S2Te4Ti3 in P3m1, external pressure of 4 GPa
functional: r2SCAN+rVV10
remark: without LO-TO splitting
highest zone-center phonon frequency: 351 cm-1

Zr-Ag-Ga compound ZrAgGa2 in P4/mmm, external pressure of 4.5 GPa
functional: HSE06
remark: without LO-TO splitting
highest zone-center phonon frequency: 236 cm-1

GdSnN in P4/nmm, at 1 GPa
functional: MACE-MPA-0 (machine-learned potential)
remark: without LO-TO splitting
highest zone-center phonon frequency: 489 cm-1

Nb2HfC3 (niobium hafnium carbide) in Immm
functional: PET-MAD-S 1.6 (machine-learned potential)
remark: without LO-TO splitting
highest zone-center phonon frequency: 628 cm-1

Ba2LiAuAs2 (barium lithium gold arsenide) in P-6m2, under biaxial strain of +1% in the (10-10) plane
functional: r2SCAN
remark: without LO-TO splitting
highest zone-center phonon frequency: 342 cm-1

V4MoAl in P4/mmm
functional: HISS
remark: without LO-TO splitting
highest zone-center phonon frequency: 354 cm-1

IrPtSi (iridium platinum silicide) in F-43m
functional: PBEsol
remark: without LO-TO splitting
highest zone-center phonon frequency: 373 cm-1

B2Ga4PSb5 in P3m1
functional: MACE-MPA-0 (machine-learned potential)
remark: without LO-TO splitting
highest zone-center phonon frequency: 498 cm-1

wurtzite BP in P63mc
functional: PET-OMat-S (machine-learned potential)
remark: without LO-TO splitting
highest zone-center phonon frequency: 798 cm-1
measured: BP (zinc blende, F-43m): highest zone-centre phonon = 794 cm⁻¹ (300 K, Raman scattering)

Hf-Fe compound HfFe5 in F-43m
functional: PET-OMat-S (machine-learned potential)
remark: without LO-TO splitting
highest zone-center phonon frequency: 388 cm-1

Lu3GaAlN5 (lutetium gallium aluminum nitride) in I4mm
functional: r2SCAN
remark: without LO-TO splitting
highest zone-center phonon frequency: 771 cm-1

VBiO5 (vanadium bismuth oxide) in C2/c, under biaxial strain of +0.75% in the (001) plane
functional: r2SCAN
remark: without LO-TO splitting
highest zone-center phonon frequency: 898 cm-1

Sr2Sb2O7 in Imma
functional: r2SCAN
remark: without LO-TO splitting
highest zone-center phonon frequency: 776 cm-1

alpha′-Ag3In in Pm-3m
functional: LDA
remark: without LO-TO splitting
highest zone-center phonon frequency: 166 cm-1

Ta2Nb2CN in P3m1, -1% biaxial strain in the (11-20) plane
functional: PBEsol
remark: without LO-TO splitting
highest zone-center phonon frequency: 675 cm-1

NbCoSi2 (niobium cobalt silicide) in P4/nmm
functional: PBEsol
remark: without LO-TO splitting
highest zone-center phonon frequency: 427 cm-1